DFT results

[r²SCAN+rVV10] LaSnSb2 (C2221): cell volume per atom = 29.7 A^3/atom
[DFT (r2SCAN)] hafnium manganese carbide HfMnC (P-62m): cell volume per atom = 11.1 A^3/atom
[DFT (r2SCAN)] K2Pb(OH)6 (R-3): cell volume per atom = 10.9 A^3/atom
[DFT (r2SCAN)] silver aluminum sulfide AgAl5S8 (F-43m): cell volume per atom = 18.5 A^3/atom
[DFT (r2SCAN)] Mn-Fe compound Mn3Fe (P4/mmm): cell volume per atom = 13.1 A^3/atom
[r²SCAN+U] Tutton's salt K2Fe(SO4)2·6H2O: cell volume per atom = 10.6 A^3/atom; vs measured: volume = 10.69 Å³/atom (295 K, diffraction)
[r²SCAN+rVV10] V(CN2)F (Cmcm): cell volume per atom = 10.6 A^3/atom
[DFT (r2SCAN)] Y-Rh-Zn-Ga compound Y2Rh4ZnGa3 (P-4m2): cell volume per atom = 17.7 A^3/atom
[r²SCAN+rVV10] InGa2Sb3 (Cc): cell volume per atom = 30.4 A^3/atom
[r²SCAN+rVV10] ZrP2S6 (R3): cell volume per atom = 23.6 A^3/atom
[DFT (r2SCAN)] Ca-Zn-Ga compound Ca8Zn2Ga (Cm): cell volume per atom = 33.8 A^3/atom
[DFT (r2SCAN)] Ca-Au-Zn compound Ca2AuZn2 (C2/m): cell volume per atom = 23.2 A^3/atom
[DFT (r2SCAN)] lunar caustic (R3c): cell volume per atom = 12.6 A^3/atom; vs measured: AgNO3 (Pbca): volume = 12.97 Å³/atom (diffraction)
[r²SCAN+U] barium calcium chromium fluoride BaCaCrF7 (P21/c): cell volume per atom = 14.2 A^3/atom
[DFT (r2SCAN)] sodium neptunium palladium phosphide NaNpPd2P2 (P-3m1): cell volume per atom = 19.6 A^3/atom
[DFT (r2SCAN)] lithium magnesium rhodium oxide Li2MgRh2O6 (C2/m): cell volume per atom = 10.0 A^3/atom
[DFT (r2SCAN)] YGaSn (P3m1): cell volume per atom = 24.3 A^3/atom
[DFT (r2SCAN)] lanthanum nickel germanide La4Ni3Ge8 (Pmm2): cell volume per atom = 20.5 A^3/atom
[r²SCAN+rVV10] Fr2KInBi2 (Ibam): cell volume per atom = 45.1 A^3/atom
[DFT (r2SCAN)] Ca2(Cl2)(SO4)2 (C2/m): cell volume per atom = 15.9 A^3/atom
[DFT (r2SCAN)] Fe-Co-Ir compound Fe2CoIr3 (Cmmm): cell volume per atom = 13.2 A^3/atom
[r²SCAN+rVV10] francium ytterbium indium iodide Fr2YbInI6 (Fm-3m): cell volume per atom = 46.4 A^3/atom
[r²SCAN+rVV10] Rb2LiPuCl6 (Fm-3m): cell volume per atom = 28.1 A^3/atom
[r²SCAN+rVV10] La4Sb2PTe (P2/m): cell volume per atom = 32.6 A^3/atom
[r²SCAN+U] titanium vanadium oxide TiVO4 (P21/c): cell volume per atom = 10.1 A^3/atom
[DFT (r2SCAN)] Ba5In5Sn (P-6m2): cell volume per atom = 36.4 A^3/atom
[DFT (r2SCAN)] La2ZnAl3 (Fmmm): cell volume per atom = 24.4 A^3/atom
[r²SCAN+rVV10] Sr5GeSb2 (Pnma): cell volume per atom = 35.5 A^3/atom
[DFT (r2SCAN)] potassium gold plutonium oxide K2AuPuO6 (I4/mmm): cell volume per atom = 15.5 A^3/atom
[DFT (r2SCAN)] PbGaNpO5 (C2/c): cell volume per atom = 15.5 A^3/atom
[DFT (r2SCAN)] KZnP3O9 (R3): cell volume per atom = 14.9 A^3/atom
[r²SCAN+rVV10] neptunium tin bromide NpSnBr5 (P21/m): cell volume per atom = 32.4 A^3/atom